First-principles data

With r²SCAN+rVV10, we obtain for ScSeBr in P3m1 a V/N of 26.6 Å3/atom.
Calculations on GdHfTeI5 in P2/m, monoclinic with r2SCAN yield a maximum local magnetic moment of 7.01 μB and a μ_0M_s of 0.00 T.
With r2SCAN, we obtain for Li2Cu4AlSi in P4/mmm a formation enthalpy of -0.21 eV per atom.
With r2SCAN, we obtain for LiEuO2 in Pnma a formation enthalpy of -2.69 eV per atom.
With r2SCAN, we obtain for MoCrB4 in R3m a shear modulus of 243 GPa and a Young's modulus (Y) of 575 GPa.
With r2SCAN, we obtain for Na3PS4 in I-43m, cubic a mass density of 2.23 g/cm³, a formation energy with respect to competing phases of 6 meV atom⁻¹ and a cohesive energy of 3.35 eV per atom. Experiment gives Na3PS4 (I-43m) a density of 2.2 g/cm³ (cubic, approximate value).
Calculations on Sr2ScReO6 in I4/m, tetragonal with r2SCAN yield a formation enthalpy of -2.95 eV per atom.
Calculations on Nb2NS2 in P6_3/mmc, hexagonal with r²SCAN+rVV10 yield a mass density of 5.61 g/cm³, a formation energy with respect to competing phases of 129 meV atom⁻¹, a cohesive energy of 6.10 eV per atom and a N(E_F) of 0.41 per eV per atom.
With HSE06, we obtain for LiCuB2Se4 in Pc, monoclinic a formation enthalpy of -0.43 eV per atom.
With r2SCAN, we obtain for CrHf2CN2 in P-3m1 a V/N of 11.0 Å3/atom.
With an independent-particle absorption spectrum (r²SCAN+rVV10, shifted to HSE06's gap), we obtain for Nowotny–Juza LiZnN (gap: HSE06, wavelength: 589, thickness: 500) a calculated energy of the absorption threshold above the fundamental gap of 0.01 eV, an index of refraction n for 589 nm light of 2.66 and a Δn(589 nm) of 0.000.
With r2SCAN, we obtain for bcc Tl a mass density of 11.28 g/cm³, a formation energy with respect to competing phases of 5 meV atom⁻¹, a cohesive energy of 2.08 eV per atom and a N(E_F) of 0.445 per eV per atom. In the lab, Tl (Im-3m) shows a density of 11.75 g/cm³ (β, bcc, high-temperature phase, actual measurement temperature unclear). In the lab, Tl (A3 (hcp), P63/mmc) shows a cohesive energy of 181 kJ/mol, or 1.876 eV per atom (enthalpy of sublimation at 298 K).
Calculations on NbSi2N4 in R3m, rhombohedral with r2SCAN yield a magnetization M of 0.00 Bohr magnetons per atom.
Calculations on 2H-GaAs with r2SCAN yield a mass density of 5.28 g/cm³ and a formation energy with respect to competing phases of 12 meV atom⁻¹. Experiment gives GaAs (cubic, F-43m) a density of 5.32 g/cm³ (298 K).
With r²SCAN+rVV10, we obtain for PdPtSnO6 in R3, rhombohedral a formation enthalpy of -0.94 eV per atom.
With r2SCAN, we obtain for BaAl(BO3)F2 in P-62c, hexagonal a V/N of 12.1 Å3/atom. When BaAl(BO3)F2 (P63/m) is measured, the volume is 12.12 Å³/atom (diffraction).
Calculations on RbAgO in I4/mmm, tetragonal with PBEsol yield a formation enthalpy of -0.77 eV per atom.
With r²SCAN+rVV10, we obtain for Ba3BiCl3 in Pm-3m, cubic a magnetization M of 0.00 Bohr magnetons per atom.
Calculations on Sc2Al4O9 in P-3c1, trigonal with r2SCAN yield a mass density of 3.97 g/cm³ and a cohesive energy of 6.62 eV per atom.
Calculations on Dy2PdHg in Fm-3m with PBE yield a V/N of 23.6 Å3/atom.
With r2SCAN, we obtain for NaCa3TiO5 in C2/m, monoclinic a maximum local magnetic moment of 0.63 μB, a μ_0M_s of 0.00 T and an energy advantage of parallel spin alignment over the best alternative arrangement of -6 meV per magnetic atom.
With r2SCAN, we obtain for MgCoSi in Cmcm, orthorhombic a maximum local magnetic moment of 0.79 μB, a μ_0M_s of 0.00 T, an abs(P(E_F)) of 0.0 % and an energy advantage of parallel spin alignment over the best alternative arrangement of -16 meV per magnetic atom.
Calculations on Li4CoSnO6 in C2 with r²SCAN+U yield a mass density of 4.64 g/cm³ and a formation energy with respect to competing phases of 19 meV atom⁻¹.
With r2SCAN, we obtain for Sr2Cu2MnO2Se2 in I4/mmm, tetragonal a maximum local magnetic moment of 3.92 μB, a μ_0M_s of 0.00 T and an energy advantage of parallel spin alignment over the best alternative arrangement of -40 meV per magnetic atom.
Calculations on FeSeI in I2_12_12_1, orthorhombic with r2SCAN yield a V/N of 32.3 Å3/atom.
With a study of an altermagnet's splitting in HSE06 (with r²SCAN+U's k-mesh correction), we obtain for TlCrCl3 in C2/c, monoclinic an average altermagnetic spin splitting (HSE06) of 0.028 eV.
Calculations on NaInO2 in R-3m, rhombohedral with r2SCAN yield a formation enthalpy of -1.88 eV per atom.
Calculations on Sr2CoSbO6 in P-1, triclinic with r2SCAN yield a formation enthalpy of -2.21 eV per atom.
With r²SCAN+U+V (U and V by linear response), we obtain for Co3F8 in P-1, triclinic (element: Co) a largest atomic magnetic moment from r²SCAN+U+V of 3.13 μB.
With r2SCAN, we obtain for MnRhIr in P4/mmm, tetragonal a V/N of 13.7 Å3/atom.
With r2SCAN, we obtain for Nb3SeBr7 in P3m1, trigonal a V/N of 27.2 Å3/atom.
With PBE, we obtain for MnRh2N in I4/mmm, tetragonal a V/N of 11.7 Å3/atom.